Q: What does PBE give for omeiite (OsAs2) (space group Pnnm) (remark: doubtful)?
A: The ε_s is 35.

Task: estimate the HSE06@PBE result for carbon (space group Fd3̄m, cubic) (at 3 GPa).
Answer: calculated minimum direct band gap 6.947 eV
Experimentally, C (diamond, Fd-3m) at ambient pressure has a smallest direct gap of 7.02 eV (single crystal, 295 K, type IIb, optical).

Q: What does PBEsol give for SrMgTe₂ (space group P4/mmm, tetragonal)?
A: The bulk modulus B_0 is 40 GPa.

Q: What does PBE give for MgCd₅S₆ (space group Cm, monoclinic)?
A: The atomic volume is 26 Å3/atom.

Q: What does PBEsol give for kyanite (Al₂SiO₅) (at 3 GPa)?
A: The electron effective mass is 0.41 m₀.

Task: estimate the PBE result for SnGeSi2O8 (space group C2) (-3% biaxial strain in the (001) plane).
Answer: total energy per atom referenced to zero strain 3.663 meV atom⁻¹ and mean in-plane stress (negative in compression) -1.238 GPa

Q: What does rigid-ion Morse (force field) give for Zr₂TiSiO₈ (space group I4̄m2, tetragonal) (+2% biaxial strain in the (001) plane)?
A: The total energy per atom referenced to zero strain is 13.94 meV atom⁻¹ and the mean in-plane stress (negative in compression) is 9.238 GPa.

Q: What does LDA give for CoNiAl₂ (space group P4/mmm, tetragonal) (+3% biaxial strain in the (001) plane, other dimensions held)?
A: The magnetization M is 0.1 μB per atom.

Task: estimate the HSE06 result for In₂Ga₂N₃Sb (space group Amm2, orthorhombic).
Answer: calculated energy gap 0.0 eV

Q: What does PBE give for a sheet of SnSc2Te4?
A: The EA is 4.5 eV.

Q: What does HSE06@PBE give for In₃Ga₅N₈ (space group Pm, monoclinic)?
A: The calculated minimum direct band gap is 1.901 eV.

Q: What does r²SCAN give for t-hafnium dioxide (+0.8% uniaxial strain along [100])?
A: The atomic volume is 11 Å3/atom.
In experiments on unstrained HfO2 (P21/c), the volume is 11.53 Å³/atom (diffraction).

Task: estimate the MACE-MPA-0 (machine-learned potential) result for YAuOSe (space group R3m).
Answer: C11 84.00 GPa, C12 89.34 GPa, C13 47.86 GPa, C33 69.63 GPa and C44 7.17 GPa

Task: estimate the PBE result for SnSi₅Ge₆ (space group C2, monoclinic).
Answer: aggregate compressional wave velocity V_P 5.705 km/s, polycrystalline shear wave velocity 3.498 km/s and θ_D from the mean sound velocity 402.6 K

Q: What does r²SCAN give for Ru₂B₃ (space group P6₃/mmc, hexagonal) (-1% biaxial strain in the (0001) plane)?
A: The mean density of states in a window of roughly ±0.2 eV centred on E_F is 0.193 states/eV per atom, the total energy per atom referenced to zero strain is 3.678 meV atom⁻¹ and the mean in-plane stress (negative in compression) is -6.593 GPa.

Task: estimate the LDA result for FeAlO₃ (space group R32, rhombohedral) (at 2 GPa).
Answer: maximum spin magnetic moment on a single atom 3.821 μB

Q: What does PBE give for Ga₃PAs₂ (space group Imm2, orthorhombic) (-0.75% uniaxial strain along [001])?
A: The total energy per atom referenced to zero strain is 0.321 meV atom⁻¹ and the uniaxial stress (tension positive) is -0.602 GPa.

Q: What does PET-OMat-S (machine-learned potential) give for CrB-type YGe?
A: The lowest optical-branch frequency at the BZ center (negative for an imaginary mode) is 99.30 1/cm.

Q: What does PET-OMat-S (machine-learned potential) give for Co₃Ag₃Sn₂ (space group Pmm2, orthorhombic)?
A: The atomic volume is 16 Å3/atom.

Task: estimate the PBE result for WAl₂ (space group Fm3̄m, cubic).
Answer: atomic volume 19 Å3/atom

Q: What does PBE give for In2PSb (space group P3m1) (+1% uniaxial strain along [0001])?
A: The length of lattice vector a is 4.431 Å, the lattice constant c is 7.402 Å, the crystallographic density D_x is 5.045 g/cm³, the average nearest-neighbor distance is 2.668 Å, the min. Sb–1NN distance is 2.799 Å and the largest Sb–ligand distance in the first coordination shell is 2.889 Å.

Task: estimate the PBEsol result for M′-neodymium orthotantalate (-2% biaxial strain in the (010) plane) (remark: doubtful).
Answer: total energy per atom referenced to zero strain 10.53 meV atom⁻¹

Q: What does r2SCAN+D3(BJ)-ATM give for Al₃P₂As (space group P3m1, trigonal) (-3.6% uniaxial strain along [0001])?
A: The calculated energy gap is 1.5 eV.

Q: What does rev-vdW-DF2 give for HfZr₂TiSe₈ (space group P2/m, monoclinic) (-0.5% biaxial strain in the (100) plane)?
A: The atomic volume is 24 Å3/atom.

Q: What does MACE-MPA-0 (machine-learned potential) give for Mg₂HgIn₂Pb (space group Pm, monoclinic) (-1% biaxial strain in the (010) plane)?
A: The atomic volume is 25 Å3/atom.

Task: estimate the PBEsol result for SnGe3Si2N8 (space group Pm) (+4.5% shear strain between [001] and [010]).
Answer: calculated energy gap 2.2 eV

Q: What does vdW-DF-cx give for AuBNBr (space group P3m1, trigonal) (on the lattice of AuBNCl)?
A: The ⟨v_F⟩ is 1.978 10⁵ m/s.

Task: estimate the PBEsol result for MnP-type platinum monogermanide (space group Pnma, orthorhombic).
Answer: length of lattice vector a 5.739 Å, b lattice parameter 3.715 Å, lattice constant c 6.066 Å, crystallographic density D_x 13.75 g/cm³ and average nearest-neighbor distance 2.486 Å
As measured, it has a = 5.75, b = 3.72, c = 6.11 Å (powder, X-ray diffraction, on the paper's own axes).

Q: What does PET-MAD-S 1.6+D3(BJ) (machine-learned potential) give for WMo3S3Se5 (space group P3m1) (-3% biaxial strain in the (0001) plane)?
A: The total energy per atom referenced to zero strain is 26.81 meV atom⁻¹ and the mean in-plane stress (negative in compression) is -7.544 GPa.

Task: estimate the PBEsol result for rock-salt lanthanum monotelluride.
Answer: mean density of states in a window of roughly ±0.2 eV centred on E_F 0.683 states/eV per atom, ⟨v_F⟩ 6.760 10⁵ m/s, polarization-averaged intraband plasma energy 5.056 eV and direction-averaged resistivity scaling figure of merit (ρ_0λ) 13.63 10⁻¹⁶ Ω m²

Q: What does PBE give for NiRu (space group P4/mmm, tetragonal)?
A: The mean density of states in a window of roughly ±0.2 eV centred on E_F is 1.376 states/eV per atom, the ⟨v_F⟩ is 3.734 10⁵ m/s, the polarization-averaged intraband plasma energy is 7.291 eV, the intraband plasma energy for polarisation parallel to the basal plane is 7.490 eV, the Drude ħω_p (c-axis component) is 6.875 eV and the direction-averaged resistivity scaling figure of merit (ρ_0λ) is 4.460 10⁻¹⁶ Ω m².

Task: estimate the PET-OMat-S (machine-learned potential) result for TiTaCo₃Al₃ (space group P4̄m2, tetragonal).
Answer: Voigt–Reuss–Hill shear modulus 58.26 GPa, modulus of elasticity (Hill average) 154.6 GPa, C11 186.9 GPa, C12 128.5 GPa, C13 124.2 GPa and C33 209.6 GPa